{"formula": "Ge4SSe3", "sg": "Pm", "xc": "r2SCAN+rVV10", "average distance between Ge and its 3 nearest neighbours [angstrom]": 2.527}
{"formula": "TiCo", "sg": "Pm-3m", "xc": "RPA@PBEsol", "remark": "doubtful: it includes the strain energy of another functional's geometry", "E_f [eV/atom]": -0.31, "measured": "formation enthalpy -82.6 kJ/mol (298 K, direct synthesis calorimetry)"}
{"formula": "Cd3Zn3Se2Te4", "sg": "Pm", "xc": "r2SCAN", "theoretical VBM–CBM gap [eV]": 0.82}
{"formula": "MoTaO4", "sg": "P2/m", "xc": "LDA", "remark": "doubtful: it includes the strain energy of another functional's geometry", "E_f [eV/atom]": -2.32}
{"formula": "BiSbNb2O8", "sg": "Cm", "case": "1 + 1 superlattice", "xc": "r2SCAN", "remark": "doubtful", "effective mass of electrons [m_e]": 1.67}
{"formula": "Ir2PtNi", "sg": "I-4m2", "xc": "r2SCAN+rVV10", "atomic volume [A^3/atom]": 13.5}
{"formula": "Mo2Ni3Pt3", "sg": "R-3m", "case": "1 + 1 superlattice", "xc": "vdW-DF-cx", "density of states within about 0.4 eV of the Fermi energy [states/eV per atom]": 1.323, "spin polarisation in the vicinity of the Fermi level [%]": 9.47}
{"formula": "MgNd2CoCd", "sg": "P4/mmm", "xc": "PBEsol", "magnetic moment per atom [Bohr magnetons per atom]": 1.39}
{"formula": "Sb2S2Te", "case": "2D form, two layers, parallel, S over Te", "xc": "r2SCAN+D3(BJ)", "bilayer E_bind per unit area [J/m^2]": 0.310}
{"formula": "hafnium dioxide", "sg": "Pmn2_1", "xc": "PBEsol", "atomic volume [A^3/atom]": 11.0, "measured": "HfO2 (P21/c): volume 11.53 Å³/atom (diffraction)"}
{"formula": "rutile germanium oxide", "xc": "TASK", "theoretical VBM–CBM gap [eV]": 3.52, "measured": "band gap 4.68 eV (rutile)"}
{"formula": "tin antimonide", "sg": "Pmma", "case": "3 + 3 superlattice", "xc": "r2SCAN", "theoretical VBM–CBM gap [eV]": 0.00, "measured": "SnSb (alloy, R-3m): band gap 0 eV (metallic, no gap)"}
{"formula": "CoCu2Ni2", "sg": "I4mm", "xc": "r2SCAN", "magnetic moment per atom [Bohr magnetons per atom]": 0.56}
{"formula": "scandium monotelluride", "sg": "P6_3/mmc", "xc": "mBEEF", "atomic volume [A^3/atom]": 25.5, "measured": "volume 24.71 Å³/atom (293 K, diffraction)"}
{"formula": "TaNbPt", "sg": "Fmmm", "xc": "PBEsol", "atomic volume [A^3/atom]": 17.3}
{"formula": "Po3P2", "sg": "R-3m", "xc": "r2SCAN+D3(BJ)", "length of lattice vector a [angstrom]": 4.073, "cell length c [angstrom]": 28.62, "density ρ [g/cm^3]": 8.348, "average nearest-neighbour interatomic distance [angstrom]": 2.870, "average distance between P and its 6 nearest neighbours [angstrom]": 2.903}
{"formula": "NpAlGa", "sg": "P6/mmm", "case": "1 + 1 superlattice", "xc": "PBEsol", "density of states within about 0.4 eV of the Fermi energy [states/eV per atom]": 1.576, "spin polarisation in the vicinity of the Fermi level [%]": 39.68, "GH [GPa]": 43.70, "VRH-averaged elastic modulus E [GPa]": 112.3, "elastic constant C11 [GPa]": 129.3, "elastic constant C12 [GPa]": 91.42}
{"formula": "Ba8PbGeP2", "sg": "P4/mmm", "case": "2 + 2 superlattice", "xc": "HSE06", "E_f [eV/atom]": -0.75}
{"formula": "ScInN2", "sg": "P-4m2", "case": "1 + 1 superlattice", "xc": "TASK", "hole effective mass mh* harmonically averaged over directions [m_e]": 1.202}
{"formula": "Mo2IrCo", "sg": "P4/mmm", "xc": "PET-OMat-S (machine-learned potential)", "atomic volume [A^3/atom]": 14.0}
{"formula": "HfNiAuAl", "sg": "P-3m1", "xc": "PBEsol+DMFT", "theoretical VBM–CBM gap [eV]": 0.00}
{"formula": "MgNbFe2", "sg": "Fm-3m", "xc": "PBEsol", "E_f [eV/atom]": 0.07}
{"formula": "Pt2Pd2Fe3Co3", "sg": "Pmn2_1", "case": "2 + 2 superlattice", "xc": "HSE12", "theoretical VBM–CBM gap [eV]": 0.00}
{"formula": "ScRh2NiC", "sg": "P4/mmm", "xc": "MS2", "density of states within about 0.4 eV of the Fermi energy [states/eV per atom]": 0.576}